Formula, Symmetry, Case, Theory, Theoretical energy band gap [eV], experiment
Ge1 S3 Sn1, "P21/c, no. 14", -, HSE06, 2.10, band gap = 2.23 eV
BaZrO3, Imma, -, PBEsol0, 5.41, "BaZrO3 (cubic perovskite, Pm-3m): band gap = 5.3 eV"
Cd4 Mg1 Se3 Te2, "R3m, no. 160", -, PBEsol, 0.29, -
wurtzite MgO, P63mc, "(10-10) surface, 8.6 Å film", HSE06, 4.34, bulk MgO (Fm-3m): band gap = 7.8 eV
Ge1 Sn1, "R-3m, no. 166", "(11-20) surface plane, 4.4 Å film, hydrogen-capped", r2SCAN, 1.62, -
orthorhombic perovskite sodium zinc fluoride, -, "(001) surface plane, 8.1 Å film", HSE06@PBE, 6.12, -
InGaSe2, P63mc, "sheet, 2 layers", HSE06@PBE, 1.68, -
Pt2 S1 Se1 Te2, -, 2D sheet, HSE06@PBE, 1.40, -
mercuric sulfate, "Pmn21, no. 31", -, revPBE+D3(BJ), 1.48, "band gap = 4.13 eV (298 K, UV-Vis-NIR transmittance)"
Ga1 In1 N2, "P3m1, no. 156", "(11-20) surface plane, 6.7 Å film", HSE06@PBE, 1.79, "In0.5Ga0.5N (alloy, wurtzite, P63mc): band gap = 1.75 eV (film, 295 K, optical absorption)"
Mo2 Nb2 W1, "Fmm2, no. 42", "(010) surface plane, 4.6 Å film", PBEsol, 0.00, -
Cl2 Nb1 S2, "C2/m, no. 12", -, HSE06@PBE, 2.16, "band gap = 1.89 eV (single crystal, 298 K, indirect, optical absorption)"
cadmium selenide, -, "film, in (10-10) orientation,, about 11 Å thick, with S for the outermost Se", PBEsol, 1.20, -
NbVO5, Cm, "(010) surface, 3.7 Å film", PBE, 2.18, -
lanthanum orthoantimonate, "Pbcn, no. 60", "(100) surface plane, 8.1 Å film", PBE0@PBE, 4.94, -
Hf1 Zr1, "P-3m1, no. 164", -, PBE, 0.00, -
clinopyroxene magnesium metagermanate, -, -, PBE, 2.43, "MgGeO3 (Pbca): optical gap = 5.68 eV (polycrystal, 295 K, diffuse reflectance)"
tungsten disulphide, "P63/mmc, no. 194", -, HSE06@PBE, 1.34, "band gap = 1.4 eV (bulk, indirect)"
B1 lithium chloride, -, -, GW (G0W0@PBE), 8.76, band gap = 9.4 eV (NaCl structure)
rhombohedral molybdenum(IV) sulfide, -, "2D sheet, 5 layers", r2SCAN+rVV10, 0.95, -
Ag1 Co1, -, "film, in (11-20) orientation,, about 8 Å thick ({110} on the underlying cubic axes), with Rh for the outermost Ag", LDA, 0.00, -
Al1 Cu1, "R-3m, no. 166", "(11-20) surface plane, 8.3 Å film", PBEsol, 0.00, "bulk Al1 Cu1 (C2/m): band gap = 0 eV (metallic, no gap)"
α-quartz beryllium fluoride, "P3121, no. 152", "(0001) surface plane, 10.4 Å film", r2SCAN, 7.96, -
Al1 Ga1 N1 P1, "Cm, no. 8", "(010) surface plane, 7.0 Å film", HSE06@PBE, 1.81, -
Au1 Cu1 Se8 Zr4, "F-43m, no. 216", -, PBEsol, 0.00, -
Sr2Hf2Pb2Bi, Cc, -, MS2, 0.00, -
Bi2 Ge1 Te4, "R-3m, no. 166", "2D sheet, 1 layer", LDA, 0.93, bulk Bi2 Ge1 Te4 (R-3m): band gap = 0.23 eV
Ge1 O6 Si2, "C2, no. 5", -, r2SCAN, 5.41, -
Ga1 O3 Sc1, "C2/m, no. 12", "(100) surface plane, 12.5 Å film", PBE, 3.58, -
Co6 Fe1 Mn1 Si8, "R3, no. 146", -, LDA, 0.00, -
bcc Fe, Im-3m, "(111) surface, 7.4 Å film", PBEsol, 0.00, "bulk Fe (Im-3m): band gap = 0 eV (a metal, no gap)"
TiSn2GeO8, P-1, -, GW (G0W0@PBE), 3.64, -